Computed values

According to HISS, BaAgAl2 in R-3m, No. 166 has a computed band gap of 0.0 eV.
At the hybrid DFT (HSE06) level, ReTe2 in Pa-3 shows a computed band gap of 0.0 eV.
According to PBEsol+DMFT, HfNbSnS6 in P-31m, No. 162 has a computed band gap of 0.0 eV.
According to DFT (PBEsol), Ta5Rh4Co in P4/mmm, No. 123 has a computed band gap of 0.0 eV.
According to PBEsol+SOC, TiCoNiAl in P4222, No. 93 has a computed band gap of 0.0 eV.
At the DFT (r2SCAN) level, HgZn2S2Se in R3m, No. 160 shows a computed band gap of 0.5 eV.
At the rev-vdW-DF2 level, ZrSeTe in C2/m, No. 12 (uniaxial ε_[010] = +1.6%, ε_⊥ = 0) shows a computed band gap of 0.0 eV.
According to DFT (PBEsol), Hf2RuAl3 in P63/mmc, No. 194 (under uniaxial strain of +2.4% in the [11-20] direction) has a computed band gap of 0.0 eV.
At the hybrid DFT (HSE06) level, SnGe5SeTe5 in Cm, No. 8 (uniaxial ε_[001] = +3%, ε_⊥ = 0) shows a computed band gap of 0.6 eV.
Experimentally, ErPdSb (F-43m) has a band gap of 0.28 eV (polycrystal, Arrhenius slope of high-temperature resistivity). At the hybrid DFT (HSE06) level, ErPdSb in F-43m, No. 216 (remark: doubtful) shows a computed band gap of 0.3 eV.
According to hybrid DFT (HSE06), Pt2AgS4 in P2/m, No. 10 has a computed band gap of 1.1 eV.
According to RS-DDH, C14H14N4O6 in P-1, No. 2 (1.5 GPa) has a computed band gap of 4.8 eV.